Calculated properties

LDA run on Sn2ScSbS5 (R3m) finished: E_f = -0.92 eV atom⁻¹
HSE run on Cs4PI (R-3m) finished: bulk modulus = 7 GPa
N12 run on TaHf2Mo3Al2 (C2) finished: density of electronic states g(E) within roughly 0.2 eV on either side of the Fermi level = 1.159 states/eV per atom
GGA-PBEsol run on SnPbGe2 (P3m1) finished: E_f = 0.17 eV atom⁻¹
HSE run on SrSnSeO6 (P312) finished: electron effective mass m* = 0.45 m_e
PET-OMAD-S (machine-learned potential) run on Zr2RuPd (Fm-3m) finished: V/N = 17.5 Å3/atom
GGA-PBEsol run on Ba2SF2 (P-3m1), on the lattice of Sr2SF2 (remark: without LO-TO splitting) finished: highest phonon wavenumber at q = 0 (without LO–TO splitting) = 320 cm⁻¹
r2SCAN+D3(BJ) run on PtTe (R-3m), +1.6% biaxial strain in the (0001) plane, other dimensions held finished: density of electronic states g(E) within roughly 0.2 eV on either side of the Fermi level = 0.447 states/eV per atom, average Fermi velocity = 8.067 10⁵ m/s, strain energy = 7.722 meV per atom, mean in-plane stress (negative in compression) = 3.266 GPa
r²SCAN run on BaMgZn2Ga2 (P-3m1) finished: V/N = 22.1 Å3/atom
GGA-PBEsol run on KZrNO5 (C2/c) finished: V/N = 12.3 Å3/atom
GGA-PBEsol run on CaMgTl2Br3Cl3 (P1) finished: mass density = 4.832 g/cm^3, average nearest-neighbour interatomic distance = 2.696 Å, a = 7.042 Å, unit cell dimension b = 7.224 Å, cell parameter along the c axis = 7.374 Å, average nearest-neighbor distance around Cl (CN = 2) = 2.569 Å
BEEF-vdW run on TaNbNi6 (Cmmm) finished: calculated bandgap = 0.00 eV
optB88-vdW run on Mg2SeTe (R-3m), +0.5% uniaxial strain along [1-100] finished: strain energy = 0.167 meV per atom, applied uniaxial stress (σ > 0 for tension) = 0.442 GPa
GGA-PBEsol run on Mn2CoZn (P4mm) (remark: doubtful) finished: c12 = 94.54 GPa, c13 = 120.5 GPa, c33 = 208.6 GPa, c44 = 116.3 GPa, largest atomic spin magnetic moment = 2.224 μB, Poisson's ratio (Voigt–Reuss–Hill average) = 0.277
HSE12 run on VWS2Te2 (P3m1) finished: net spin moment = 0.17 μB/atom
OFR2 run on Zr2Cu2GeSiP2 (P-4m2) (remark: doubtful: it includes the strain energy of another functional's geometry) finished: E_f = -0.75 eV atom⁻¹
HSE run on SnSiC (P-3m1), +3% uniaxial strain along [1-100], other dimensions held finished: softest optical mode frequency at q = 0 (negative if unstable) = 77.65 cm⁻¹
HSEsol run on HfCo2Al (I4/mmm) finished: net spin moment = 0.25 μB/atom; vs measured: HfCo2Al (Fm-3m): saturation moment per atom 0.205 μB
rVV10 run on InAlSe3 (C2/m), at 1.5 GPa finished: softest optical mode frequency at q = 0 (negative if unstable) = 38.49 cm⁻¹
r²SCAN run on AsO2 (C2/c) finished: softest optical mode frequency at q = 0 (negative if unstable) = 74.79 cm⁻¹, κ_l,avg (300 K) = 7.092 W/m-K, κ_l,avg (300 K, no isotope scattering) = 7.094 W/m-K
evGW0@r2SCAN run on BeHg2ZnTe4 (Pmm2) finished: calculated direct gap E_g,dir = 1.242 eV
PET-OMAD-S (machine-learned potential) run on Al2Ga3N5 (Imm2) finished: arithmetic mean of the Voigt and Reuss shear moduli = 105.2 GPa, VRH-averaged elastic modulus E = 265.4 GPa, Poisson's ratio (Voigt–Reuss–Hill average) = 0.262, calculated Vickers hardness (empirical relation) = 15.88 GPa, polycrystalline longitudinal sound velocity = 8.061 km s⁻¹, isotropic aggregate V_S = 4.576 km s⁻¹
LDA run on MgZrO3 (R-3c) (remark: doubtful: it includes the strain energy of another functional's geometry) finished: E_f = -3.38 eV atom⁻¹
r²SCAN run on KRb3Pt2H4 (P-4m2), -1.6% uniaxial strain along [100] finished: calculated direct gap E_g,dir = 2.166 eV
r2SCAN+SOC run on MoFe2ScN (P4/mmm), on the lattice of MoFe2GaN finished: net spin moment = 0.82 μB/atom
HISS run on W4GeSi7 (Pmm2) finished: calculated bandgap = 0.00 eV
r2SCAN+rVV10 run on 2H graphite (C), started as P63/mmc (remark: without LO-TO splitting) finished: highest phonon wavenumber at q = 0 (without LO–TO splitting) = 1602 cm⁻¹; vs measured: highest zone-centre phonon 1587 cm⁻¹ (graphite, single crystal, E1u mode, infrared-active)
HSE06+D3(BJ) run on AuGaSe2 (P1) finished: calculated bandgap = 1.41 eV
DSH run on Ca3Mg2Cu2As4 (P-3m1) finished: calculated bandgap = 1.05 eV
HSE run on BaSrCu2 (P4/mmm) (remark: doubtful: it includes the strain energy of another functional's geometry) finished: E_f = 0.06 eV atom⁻¹
GGA-PBEsol run on Ba2Al3GaO8 (P1) finished: E_f = -2.87 eV atom⁻¹
r²SCAN run on hexagonal InGaO3 finished: calculated bandgap = 2.17 eV; vs measured: InGaO3 (β-Ga2O3 type, C2/m): band gap 3.3 eV (approximate)